Mg2CdHg3O6 (space group C2/m)
functional: evGW0@PBEsol
calculated E_gap: 3.0 eV

trigonal Nb3Co8Ag (space group #156), P = 12 GPa
functional: BEEF-vdW
calculated E_gap: 0.0 eV

trigonal RhAgPtAl5 (space group #156)
functional: WC
calculated E_gap: 0.0 eV

C6H18Cl4P2Si (space group P21/c)
functional: HSE06+D3
calculated E_gap: 5.6 eV

tetragonal BaCaMnO4 (space group #107)
functional: GGA-PBEsol
calculated E_gap: 0.5 eV

tetragonal PdS, [100] axis strained uniaxially by -1.2%
functional: BEEF-vdW
calculated E_gap: 0.0 eV
experiment: PdS (P42/m): band gap = 1.6 eV (approximate, n-type)

tetragonal Hg2SnS2Te (space group #139), P = 3 GPa
functional: HSE
calculated E_gap: 0.0 eV

trigonal PdPt2NiGe2 (space group #156), P = 3 GPa
functional: HSE
calculated E_gap: 0.0 eV

orthorhombic ordered HfSi0.5Ge0.5O4 (space group #65)
functional: GW (G0W0@r2SCAN)
calculated E_gap: 3.8 eV

trigonal RhAg2Cu3 (space group #156)
functional: TPSS
calculated E_gap: 0.0 eV

triclinic C24H15BiF6O8S8 (space group #2)
functional: rVV10
calculated E_gap: 0.3 eV

SbGa3P4 (space group P3m1)
functional: GGA-PBEsol
calculated E_gap: 0.0 eV

monoclinic Pt3Si
functional: r2SCAN+SOC
calculated E_gap: 0.0 eV

orthorhombic TiNAt (space group #59), keeping the HfNAt lattice
functional: HSE06+D3(BJ)
calculated E_gap: 0.3 eV

Ru2AgNiAl4 (space group P4mm)
functional: optB88-vdW
calculated E_gap: 0.0 eV

C15 NbCo2 (space group Fd-3m)
functional: MS2
calculated E_gap: 0.0 eV
experiment: band gap = 0 eV (MgCu2 type, a metal, no gap)

GeSi7 (space group P-4m2)
functional: DFT-LDA
calculated E_gap: 0.4 eV

orthorhombic Cu2HgSnTe4 (space group #42)
functional: BEEF-vdW
calculated E_gap: 0.0 eV

NdPd2Sn2 (space group I4/mmm), -1% uniaxial strain along [100]
functional: GGA-PBEsol
calculated E_gap: 0.0 eV

SrGaSiH (space group P3m1), -1.2% biaxial strain in the (10-10) plane
functional: HSE
calculated E_gap: 0.9 eV

cubic SrAu4Sn (space group #216), keeping the CaAu4Sn lattice
functional: HSE
calculated E_gap: 0.0 eV

tetragonal Ni12AlAs3 (space group #123)
functional: r2SCAN+rVV10
calculated E_gap: 0.0 eV

trigonal CaCd2P2 (space group #164), (0001) biaxial strain, ε = +2%
functional: DFT-LDA
calculated E_gap: 0.7 eV
experiment: unstrained CaCd2P2 (P-3m1): band gap = 1.58 eV (powder, photoluminescence)

rhombohedral CSe2 (space group #167)
functional: HSE06+D3(BJ)
calculated E_gap: 2.9 eV

hexagonal USb (space group #194), NiAs-type input structure
functional: PBEsol+SOC
calculated E_gap: 0.0 eV
experiment: USb (NaCl type, Fm-3m): band gap = 0 eV (metallic, no gap)

tetragonal Zn2HgS2Te (space group #119), P = 6 GPa
functional: DD-r2SCANH
calculated E_gap: 1.6 eV

Sr2CoCuP2 (space group P-6m2)
functional: PBEsol+DMFT
calculated E_gap: 0.0 eV

orthorhombic RhAsS (space group #31)
functional: GW (G0W0@HSE06)
calculated E_gap: 1.1 eV
experiment: RhAsS (phase not stated): band gap = 1.2 eV

tetragonal NaBe4As3 (space group #123)
functional: HSE
calculated E_gap: 0.8 eV

orthorhombic ordered Mg0.5Cd0.5CoO2 (space group #65)
functional: PBEsol+SOC
calculated E_gap: 0.0 eV

δ-AuSn (space group #194)
functional: LDA (VWN)
calculated E_gap: 0.0 eV
experiment: band gap = 0 eV (B8_1, a metal, no gap)

tetragonal Ru2NiSnSi2 (space group #123), keeping the Ru2NiGeSi2 lattice
functional: LAK
calculated E_gap: 0.0 eV